DFT results

* Bi$_{4}$Se$_{3}$ (R$\bar{3}$m, No. 166): PET-OMAD-S (machine-learned potential) shear modulus (Hill average) 16.77 GPa, Young's modulus (Hill average) 44.20 GPa, elastic constant C11 66.20 GPa, elastic constant C12 29.45 GPa, elastic constant C13 32.46 GPa, elastic constant C33 47.32 GPa
* Hg5Se4Te (I-4m2): PET-MAD-S 1.6 (machine-learned potential) (remark: without LO-TO splitting) top optical phonon 161 cm-1
* CaSr$_{2}$TeO$_{6}$ (C2/m, No. 12): GGA-PBEsol energy of formation -2.50 eV/atom
* NiNbSi$_{2}$ (Pmm2, No. 25): PET-OMat-S (machine-learned potential) energy of formation -0.33 eV/atom
* Ni$_{2}$Co$_{2}$RuSi$_{10}$ (I4mm, No. 107), -2.25% isotropic strain within the (001) plane: GGA-PBEsol strain normal to the (001) plane 2.989 %
* cubic ReO3 (Pm-3m): optB88-vdW density of states within about 0.2 eV of the Fermi level 0.222 states/eV per atom, mean Fermi velocity 8.592 10⁵ m/s, shear modulus (Hill average) 128.7 GPa, Young's modulus (Hill average) 328.8 GPa, elastic constant C11 633.0 GPa, elastic constant C12 53.44 GPa; vs measured: shear modulus 110.4 GPa (cubic, 300 K, Hill average from single-crystal elastic constants, ultrasonic pulse), C11 570 GPa (ReO3 type, single crystal, 303 K, free vibration resonance), C12 7 GPa (ReO3 type, single crystal, 303 K, free vibration resonance)
* B2 TiRh (Pm-3m): DFT-LDA volume 14.1 Å³/atom; vs measured: TiRh (P4/mmm): volume 14.60 Å³/atom (diffraction)
* InI, ultrathin sheet: DFT-LDA mean electron mass 0.20 m_e
* Ag$_{2}$Ta (I4/mmm, No. 139), under 9 GPa: r²SCAN volume 16.3 Å³/atom
* RuCo$_{3}$Si$_{4}$ (R3, No. 146): GGA-PBEsol density 7.212 g/cm³, mean distance to the nearest neighbour 2.305 Å, lattice constant a 6.319 Å, lattice constant c 7.796 Å, mean distance from the Ru site to its 13 nearest neighbours 2.586 Å
* tetragonal rutile SnO$_{2}$, +1.5% isotropic strain within the (001) plane: DFT-LDA lowest optical phonon at the zone centre (negative if imaginary) 120.1 cm⁻¹
* ordered Zr$_{0.5}$Ti$_{0.5}$Ir$_{2}$ (F$\bar{4}$3m, No. 216): revPBE density of states within about 0.2 eV of the Fermi level 1.085 states/eV per atom
* In2GaAs3 (I-4m2), -0.8% biaxial strain in the (001) plane: PET-OMat-S (machine-learned potential) volume 27.4 Å³/atom
* SnAlZn$_{3}$Pt$_{3}$ (Amm2, No. 38): PET-OMAD-S (machine-learned potential) lowest optical phonon at the zone centre (negative if imaginary) 48.41 cm⁻¹
* triclinic CaGe$_{2}$O$_{5}$: r²SCAN mean electron mass 0.35 m_e
* Hg2AsBr (P3m1): optB88-vdW volume 33.7 Å³/atom
* Ni$_{6}$PtMn (P4/mmm, No. 123): GGA-PBE density 10.56 g/cm³, mean distance to the nearest neighbour 2.535 Å, lattice constant a 5.116 Å, lattice constant c 3.619 Å, mean distance from the Pt site to its 12 nearest neighbours 2.572 Å
* MoMnN$_{2}$ (P$\bar{6}$m2, No. 187): GGA-PBE (remark: not the ground state) theoretical band gap 0.00 eV
* ordered Mg$_{0.5}$Cd$_{0.5}$Se (P3m1, No. 156): WC volume 27.6 Å³/atom
* MoSi2-type Ni$_{2}$Ta, under 5 GPa: GGA-PBE (remark: doubtful: differences from other cells or methods may come from unequal k-meshes, smearings or other settings) lowest optical phonon at the zone centre (negative if imaginary) 176.9 cm⁻¹
* Sr$_{2}$BN$_{2}$Br (R$\bar{3}$m, No. 166): PET-OMAD-S (machine-learned potential) volume 21.1 Å³/atom
* NbInS$_{4}$ (P$\bar{6}$m2, No. 187), uniaxial strain ε = +2% along [11$\bar{2}$0]: optB88-vdW volume 21.5 Å³/atom
* InGa3S4 (P3m1), -1% biaxial strain in the (0001) plane: rev-vdW-DF2 theoretical band gap 1.37 eV
* BP (Fmm2): rev-vdW-DF2 density 2.118 g/cm³, mean distance to the nearest neighbour 1.852 Å, lattice constant a 3.214 Å, lattice constant c 5.552 Å, mean distance from the P site to its 3 nearest neighbours 1.853 Å; vs measured: BP (sphalerite, F-43m): density 2.89 g/cm³ (300 K, pycnometry)
* TiMo$_{2}$N$_{3}$ (P2/m, No. 10): GGA-PBE density of states within about 0.4 eV of the Fermi level 0.648 states/eV per atom
* PtPd2NiSi4 (P4mm), -1.2% biaxial strain in the (001) plane: GGA-PBEsol lattice constant a 3.272 Å, lattice constant c 9.910 Å, density 9.063 g/cm³, mean distance to the nearest neighbour 2.410 Å, shortest distance from Pd to its first shell of neighbours 2.448 Å, longest distance from Pd to its first shell of neighbours 2.869 Å
* Ga$_{3}$V$_{3}$Ti$_{2}$ (P6$_{3}$/mcm, No. 193): GGA-PBE energy of formation -0.15 eV/atom
* NiPtFe$_{2}$ (Cmmm, No. 65): EAM (force field) bulk modulus 172 GPa
* Bi$_{2}$CdSe$_{4}$, ultrathin sheet: HSE06+D3(BJ) ionization energy 6.13 eV
* rock salt VC, under 3 GPa: RPBE volume 9.0 Å³/atom; vs measured: VC (Fm-3m) at ambient pressure: volume 9.14 Å³/atom (diffraction)
* ordered Na$_{0.75}$Li$_{0.25}$FeO$_{2}$ (P1, No. 1): GGA-PBE energy of formation -1.55 eV/atom
* ZnGeN$_{2}$ (R3m, No. 160), strained +2.25% in shear between [11$\bar{2}$0] and [1$\bar{1}$00]: SevenNet-l3i5 (machine-learned potential) lowest optical phonon at the zone centre (negative if imaginary) 120.1 cm⁻¹